First-principles data

crystal  symmetry  case  method  remark  result  observed
GeBiSbSe4  I-4m2  at 3 GPa  DFT-PBEsol  -  cell parameter a 5.629 angstrom; lattice constant c 11.07 angstrom; crystallographic density Dx 6.808 g/cc; average distance from each atom to its closest neighbor 2.753 angstrom; shortest Se–X distance (X in the first shell) 2.670 angstrom; longest center-to-vertex distance in the Se coordination polyhedron 2.866 angstrom  -
Hf2SeSCl4  P4/mmm  -  PET-MAD-S 1.6 (machine-learned potential)  without LO-TO splitting  highest optical phonon frequency at Γ 489 cm-1  -
BaSrSb4O12  P2/m  +2.25% uniaxial strain along [100]  HSE06@PBE  -  calculated Eg (direct) 4.559 eV  -
cubic CsO4Cl  F-43m  +2.4% biaxial strain in the (001) plane  PW91  without LO-TO splitting  highest optical phonon frequency at Γ 996 cm-1  -
GeSi2N4  Imma  +2.4% [100] uniaxial strain  PBE0@PBE  -  calculated Eg (direct) 3.735 eV  -
Nb5TaAs2P4  Imm2  -1% [001] uniaxial strain  DFT-PBEsol  -  density of states N(E) averaged over approximately EF ± 0.4 eV 0.258 states/eV per atom; strain energy 1.165 meV/atom; tension-positive uniaxial stress -2.042 GPa  -
ordered W0.5Mo0.5Te2  Pm  -  rVV10  -  formation enthalpy -0.09 eV/atom  -
K2TaVO6  Fm-3m  -  MACE-MPA-0 (machine-learned potential)  -  Hill shear modulus 108.1 GPa; polycrystalline Young's modulus (Hill) 268.0 GPa; elastic stiffness c11 341.3 GPa; elastic stiffness c12 86.46 GPa; elastic stiffness c44 96.84 GPa; νH 0.239  -
Nb3HfC2N2  P-6m2  -  MACE-MPA-0 (machine-learned potential)  -  formation enthalpy -0.91 eV/atom  -
GeSi11  Pmm2  -  DFT (LDA)  -  direction-averaged hole mass mh (harmonic mean) 0.211 m0  -
Ga4FeMnO8  F-43m  -  PET-OMat-S (machine-learned potential)  not the ground state; without LO-TO splitting  highest optical phonon frequency at Γ 664 cm-1  -
ordered Ga0.5Al0.5N  P3m1  (0001)-plane biaxial strain: +1%  DFT-r2SCAN  -  strain energy 2.920 meV/atom; average in-plane stress (tensile positive) 4.513 GPa  -
bcc In  -  -  WC+SOC  -  calculated VBM–CBM gap 0.00 eV  In (I4/mmm): band gap = 0 eV (a metal, no gap)
Ga4AlAs5  I-4  -1.6% biaxial strain in the (001) plane  DFT-HSE06  -  calculated VBM–CBM gap 1.67 eV  Al0.2Ga0.8As (alloy, F-43m): band gap = 1.7 eV (film, host layers of quantum well solar cell)
HgMn3OF6  P63mc  -  PBE+U  -  cell parameter a 7.522 angstrom; lattice constant c 5.800 angstrom  -
AgNbO3  Pm-3m  -  BLYP  -  cell volume per atom 13.1 Å3/atom  AgNbO3 (Pbcm): volume = 12.15 Å³/atom (292 K, diffraction)